Simulation summary

Ti2NbVSi8 in C222; r²SCAN; V/N: 13.7 Å³ per atom
Cs₄ZnCl₆ in Im3̄m; PBE (remark: without LO-TO splitting); highest optical phonon frequency at Γ: 200 cm⁻¹
WGe2SiO8 in P3m1; AM05; V/N: 22.6 Å³ per atom
EuGeSb$_2$ in P3m1; PBEsol; net spin moment: 1.92 μ_B/atom
GaHf$_4$N$_3$ in P6$_3$/mmc; PET-OMat-S (machine-learned potential); bulk modulus K: 190 GPa
Ge$_2$N$_2$O in Cmc2$_1$, +2.4% uniaxial strain along [001], other dimensions held; PBE; conduction-band effective mass: 0.31 m_0
sinoite (Si$_2$N$_2$O); PBEsol; V/N: 12.1 Å³ per atom [measured: volume 11.82 Å³/atom (diffraction)]
Fe$_3$Mn in C2/m, +1.5% uniaxial strain along [001]; PBE; unit cell dimension a: 4.361 Å; b: 2.451 Å; lattice parameter c: 8.331 Å; theoretical density: 8.375 g/cm³; average nearest-neighbour interatomic distance: 2.449 Å; shortest center-to-vertex distance in the Fe coordination polyhedron: 2.448 Å